formula, space group, case, functional, result, lab value
NbTaN₂, "P6̄m2, No. 187", -, rSCAN, DOS near EF (about ±0.4 eV) 0.074 states/eV per atom, -
HfNbZrCN₂, "Pmmn, No. 59", "m/n superlattice, m = 2, n = 2", GGA-PBE, DOS near EF (about ±0.4 eV) 0.305 states/eV per atom, -
NiCoPd₂Ge₂Si₂, "Pm, No. 6", "m/n superlattice, m = 1, n = 1", GGA-PBE, DOS near EF (about ±0.4 eV) 0.312 states/eV per atom, -
Ta₂CN, "P6̄2m, No. 189", "m/n superlattice, m = 1, n = 1", LAK, DOS near EF (about ±0.4 eV) 0.297 states/eV per atom, -
AgCuLi₂F₄, "P3̄m1, No. 164", "m/n superlattice, m = 2, n = 2", GGA-PBEsol, DOS near EF (about ±0.4 eV) 0.222 states/eV per atom, -
AuTi, "P6̄m2, No. 187", "m/n superlattice, m = 1, n = 1", GGA-PBE, DOS near EF (about ±0.4 eV) 1.126 states/eV per atom; spin polarization near EF 1.40 %; largest local spin magnetic moment μ_spin 0.567 μB, "AuTi (Pmma): ordered moment = 0.15 μB (for Ti, at 2 K, by neutron diffraction, on a polycrystal)"
WNbTi₂Zr₂N₆, "P3m1, No. 156", "m/n superlattice, m = 2, n = 2", r²SCAN, DOS near EF (about ±0.4 eV) 0.426 states/eV per atom, -
palladium monogermanide (PdGe), "P6₃/mmc, No. 194", -, WC, DOS near EF (about ±0.4 eV) 0.453 states/eV per atom, -
NbMoNi6, P21/m, 2 + 2 superlattice, WC, DOS near EF (about ±0.4 eV) 0.783 states/eV per atom, -
Ti2MoWCN, Imm2, 1 + 1 superlattice, revTPSS, DOS near EF (about ±0.4 eV) 0.688 states/eV per atom, -
Hf2WMoSi4, Pmm2, -, GGA-PBE, DOS near EF (about ±0.4 eV) 0.461 states/eV per atom, -
Ni₂Pd₂Pt₂CoMn, "Pmmm, No. 47", "m/n superlattice, m = 2, n = 2", GGA-PBE, DOS near EF (about ±0.4 eV) 1.109 states/eV per atom; spin polarization near EF -34.97 %; largest local spin magnetic moment μ_spin 3.559 μB, -